First-principles data

orthorhombic NbWO$_{4}$ (Cmmm), (010) slab, thickness t = 3.5 Å
functional: DFT-PBEsol
work function φ: 5.1 eV

trigonal ordered In$_{0.75}$Ga$_{0.25}$Te$_{0.25}$Se$_{0.75}$ (P3m1)
functional: HSE06@PBE
calculated largest gap near E$_{F}$: 0.550 eV
calculated occupied-unoccupied gap: 0.550 eV

rhombohedral ordered PbSe$_{0.5}$Te$_{0.5}$ (R$\bar{3}$m), (11$\bar{2}$0) slab, thickness t = 4.4 Å
functional: MACE-MPA-0 (machine-learned potential)
surface formation energy: 0.2 J/m^2

orthorhombic ordered TaAs$_{0.5}$P$_{0.5}$ (Imm2), (010) slab, thickness t = 3.4 Å
functional: DFT (LDA)
remark: doubtful: the gap is so narrow that the bands may be crossed or inverted
calculated band gap E$_{g}$: 0.0 eV

hexagonal WZrSb$_{2}$Cl$_{2}$ (P$\bar{6}$m2), neutral tungsten antisite on the antimony site, cell size N$_{atoms}$ = 24
functional: vdW-DF2
electronic density of states near the Fermi level (within about 0.4 eV): 0.293 states/eV per atom

cubic LiMg$_{3}$Ag$_{4}$ (Im$\bar{3}$m)
functional: DFT-PBE
unit-cell edge length a: 6.606 angstrom

cubic La$_{2}$O$_{3}$ (Ia$\bar{3}$), yttrium atom occupying a lanthanum lattice site (site 2 of 2), 1 out of 16
functional: DFT-PBE
remark: doubtful: it includes the strain energy of another functional's geometry
substitution energy: -0.2 eV

orthorhombic MoSeTe (Pnma)
functional: PBE+D3(BJ)
electronic density of states near the Fermi level (within about 0.4 eV): 0.332 states/eV per atom

InGaSe2 (R3m)
functional: GLLB-SC
calculated band gap E$_{g}$: 1.1 eV

rhombohedral ordered In$_{0.5}$Al$_{0.5}$As$_{0.5}$Sb$_{0.5}$ (R3m), (11$\bar{2}$0) slab, thickness t = 8.7 Å
functional: HSEsol
calculated minimum vertical band gap: 1.628 eV

orthorhombic WIrO$_{4}$ (Cmmm), (100) slab, thickness t = 9.9 Å
functional: DFT-r2SCAN
remark: doubtful: it includes the strain energy of another functional's geometry
surface formation energy: 2.1 J/m^2

ZrGa2-type TiAl$_{2}$, (100) slab, thickness t = 7.8 Å
functional: r²SCAN+D3(BJ)-ATM
work function φ: 4.2 eV

tetragonal Ga$_{3}$AsSb$_{2}$ (I$\bar{4}$m2), (100) slab, thickness t = 8.5 Å
functional: DFT-PBEsol
electron affinity (EA): 4.2 eV

rocksalt SnSe (Fm$\bar{3}$m), (110) slab, thickness t = 10.5 Å
functional: DFT-PBE
remark: doubtful: it includes the strain energy of another functional's geometry
surface formation energy: 0.3 J/m^2

4H-SnS$_{2}$ (P6$_{3}$mc)
functional: DFT (LDA)
calculated minimum vertical band gap: 1.239 eV
experiment: SnS2 (CdI2 type, P-3m1): smallest direct gap = 2.88 eV (single crystal, forbidden direct transitions, optical absorption)

tetragonal HfNi$_{2}$Si$_{2}$ (I4/mmm), (100) slab, thickness t = 5.6 Å
functional: DFT-PBEsol
average nearest-neighbor distance: 2.322 angstrom
separation of the film's two opposite outermost atomic planes: 4.161 angstrom
minimum nearest-neighbour distance: 2.174 angstrom

monoclinic LiBO$_{2}$
functional: DFT-r2SCAN
average volume per atom: 9 Å³ per atom
experiment: volume = 9.26 Å³/atom (diffraction)

monoclinic Y$_{2}$Al$_{3}$As$_{2}$ (C2/m), (001) slab, thickness t = 21.0 Å
functional: DFT-PBEsol
electronic density of states near the Fermi level (within about 0.2 eV): 0.343 states/eV per atom

tetragonal Ba$_{2}$NbTiO$_{6}$ (P4/mmm), neutral oxygen vacancy (next to 1 Nb and 1 Ti), 30-atom supercell, referenced to the pure elements
functional: optB88-vdW
remark: doubtful: it includes the strain energy of another functional's geometry
formation energy E$_{f}$: 6.9 eV

monoclinic ordered Ag$_{2}$PbSi$_{0.5}$Ge$_{0.5}$S$_{4}$ (C2)
functional: DFT-r2SCAN
calculated band gap E$_{g}$: 0.0 eV

monoclinic MgZn$_{2}$Cd$_{3}$O$_{6}$ (Cm)
functional: DFT-PBE
formation energy: -1.4 eV atom⁻¹

In4AlP2As3 (C2)
functional: DFT-PBEsol
effective mass of electrons: 0.04 m0

orthorhombic In$_{3}$AlAs$_{3}$Bi (Amm2), silicon atom occupying a bismuth lattice site, 1 out of 4
functional: DFT-PBEsol
substitution energy: 0.1 eV

alpha-NaVO$_{3}$, (001) slab, thickness t = 5.6 Å
functional: DFT (LDA)
remark: doubtful: it includes the strain energy of another functional's geometry
surface formation energy: 0.5 J/m^2

trigonal ordered Ga$_{0.625}$Al$_{0.375}$N (P3m1), mercury atom occupying a gallium lattice site (site 2 of 5), 1 out of 15
functional: DFT-PBEsol
remark: doubtful: it includes the strain energy of another functional's geometry
substitution energy: 5.1 eV

LaCl3, (0001) film, about 9 Å thick, with Br for the outermost Cl
functional: DFT-PBE
calculated band gap E$_{g}$: 3.1 eV

wurtzite MgTe, (10$\bar{1}$0) slab, thickness t = 15.8 Å
functional: DFT-PBE
calculated band gap E$_{g}$: 2.4 eV
experiment: bulk MgTe (β, wurtzite, P63mc): band gap = 3.49 eV (direct)

tetragonal MnFeNi$_{2}$ (P4/mmm), (110) slab, thickness t = 7.4 Å
functional: DFT-PBEsol
net magnetic moment μ: 2.0 Bohr magnetons per atom

4H-PbI$_{2}$ (P6$_{3}$mc)
functional: r²SCAN+D3(BJ)
hole conductivity effective mass (directional harmonic mean): 1.042 m0

MgSnIBr$_{5}$, 2D sheet
functional: DFT-PBE
calculated band gap E$_{g}$: 1.7 eV

PbTiO3 (P-1)
functional: DFT-PBE
unit-cell edge length a: 3.798 angstrom
b: 9.165 angstrom
cell length c: 9.166 angstrom

high-temperature tetragonal NbPO$_{5}$, neutral phosphorus vacancy, cell size N$_{atoms}$ = 28
functional: DFT-PBE
calculated largest gap near E$_{F}$: 2.208 eV
calculated occupied-unoccupied gap: 0.000 eV